First-principles data

According to r2SCAN+U, YCoO3 (Pnma) has a volume per atom of 10.2 A^3/atom. According to r2SCAN, SmMgCuAs2 (P3m1, trigonal) has a volume per atom of 21.1 A^3/atom. At the r2SCAN level, SrCuSi (P63/mmc) shows a volume per atom of 22.6 A^3/atom. According to r2SCAN, BaHgPb (P63/mmc, hexagonal) has a volume per atom of 35.6 A^3/atom. At the r2SCAN level, Na4BN2(N3) (P2/m, monoclinic) shows a volume per atom of 13.3 A^3/atom. At the PBEsol level, Pt2In3Al (I-42d) shows a volume per atom of 20.4 A^3/atom. At the r2SCAN level, Rh3InPbS2 (R-3m, rhombohedral) shows a volume per atom of 18.4 A^3/atom. According to r2SCAN+rVV10, ThSnPo (I4/mmm, tetragonal) has a volume per atom of 30.8 A^3/atom. According to r2SCAN, Li10Sc3TeBr17 (P2/m) has a volume per atom of 24.9 A^3/atom. According to r2SCAN, Re3Tc (P63/mmc, hexagonal) has a volume per atom of 14.6 A^3/atom. According to HSE06+D3, stibioclaudetite (SbAsO3) (P21/c, monoclinic) has a volume per atom of 15.5 A^3/atom. Measurements on it find a volume of 16.22 Å³/atom (diffraction). According to r2SCAN, A15 Nb3Ga (Pm-3n, cubic) has a volume per atom of 17.2 A^3/atom. As measured, Nb3Ga (Pm-3n) has a volume of 17.21 Å³/atom (diffraction). According to r2SCAN, NaAsS2 (P21/c, monoclinic) has a volume per atom of 23.7 A^3/atom. Experiment gives it a volume of 23.13 Å³/atom (diffraction). According to r2SCAN+U, InCrO3 (R3c, rhombohedral) has a volume per atom of 11.0 A^3/atom. At the r2SCAN level, YMgCdIn (Pmmm) shows a volume per atom of 24.0 A^3/atom. At the r2SCAN+rVV10 level, TlPbTe2F2 (P21/m) shows a volume per atom of 27.1 A^3/atom. According to r2SCAN, Suzuki-type Li6MgCl8 (Fm-3m) has a volume per atom of 18.0 A^3/atom. At the r2SCAN+rVV10 level, Na3LuF6 (Cm) shows a volume per atom of 12.6 A^3/atom. At the r2SCAN level, NaHg2ScO4 (C2/m) shows a volume per atom of 14.8 A^3/atom. At the r2SCAN+rVV10 level, KAu(IO3)4 (P1, triclinic) shows a volume per atom of 15.6 A^3/atom. At the r2SCAN+rVV10 level, ZrBr3 (P63/mcm) shows a volume per atom of 30.6 A^3/atom. At the r2SCAN+rVV10 level, PbLaCuSe2S (Cmcm, orthorhombic) shows a volume per atom of 24.6 A^3/atom. At the optB86b-vdW level, cinnabar-type mercury monoxide shows a volume per atom of 16.8 A^3/atom. Experimentally, HgO (Imm2) has a volume of 16.13 Å³/atom (diffraction). According to rev-vdW-DF2, Hg2CdI6 (C222, orthorhombic) has a volume per atom of 40.8 A^3/atom.